Calculated properties

- K3VO4·3H2O (R3): HSE06 hybrid DFT theoretical band gap 5.45 eV
- SrRuS2 (R-3m): GW (G₀W₀@r2SCAN) theoretical band gap 1.50 eV
- sodium orthovanadate (Pnma): HSE06 hybrid DFT theoretical band gap 5.60 eV
- B20 PtAl (P213), no spin: r2SCAN meta-GGA theoretical band gap 0.00 eV; vs experiment: PtAl (P213): band gap = 0 eV (a metal, no gap)
- CoSbSe (P21/c): r2SCAN+rVV10 theoretical band gap 0.00 eV
- Sr3O(CO4) (Pnma): HSE06 hybrid DFT theoretical band gap 5.95 eV
- wurtzite copper(I) iodide (P63mc): HSE06 hybrid DFT theoretical band gap 2.76 eV; vs experiment: CuI (F-43m): band gap = 3.1 eV (approximate value)
- TiMoB4 (Immm): r2SCAN meta-GGA theoretical band gap 0.00 eV
- Li2GeO3 (Cmc21): PBE0 theoretical band gap 6.45 eV; vs experiment: optical gap = 6.0 eV
- orthorhombic barium hydride: HSE06 hybrid DFT theoretical band gap 3.83 eV
- Sr3Sc2O5Br2 (I4/mmm): DD-r2SCANH with spin-orbit coupling theoretical band gap 7.08 eV
- zirconium tetrachloride (Pca21): HSE06 hybrid DFT theoretical band gap 4.85 eV
- Cs2CuAuS2 (C2/m): HSE06 hybrid DFT theoretical band gap 2.64 eV
- Ba3BN3 (P4/mmm): HSE06 hybrid DFT theoretical band gap 1.38 eV
- KNbO2 (P63/mmc): HSE06 hybrid DFT theoretical band gap 1.84 eV
- NdNiGe (Pnma): r2SCAN meta-GGA (remark: 4f levels left out) theoretical band gap 0.00 eV
- Ge2TeSe (Pm): r2SCAN+D4 theoretical band gap 0.06 eV
- CsBaInSe3 (Cmcm): HSE06 hybrid DFT theoretical band gap 2.00 eV
- wurtzite beryllium oxide (P63mc): HSE06 hybrid DFT theoretical band gap 9.63 eV; vs experiment: band gap = 10.6 eV (wurtzite)
- NaAgO2 (C2/m): HSE06 hybrid DFT theoretical band gap 2.25 eV
- RbLiS (P4/nmm): evGW0 theoretical band gap 4.92 eV
- Cu2Si2S5 (C2): HSE06 hybrid DFT theoretical band gap 3.00 eV
- hexagonal yttrium orthoferrite (P63/mmc): r2SCAN+U theoretical band gap 2.05 eV; vs experiment: YFeO3 (Pnma): band gap = 2.6 eV (n-type)
- ThRuC2 (Amm2): r2SCANh theoretical band gap 0.00 eV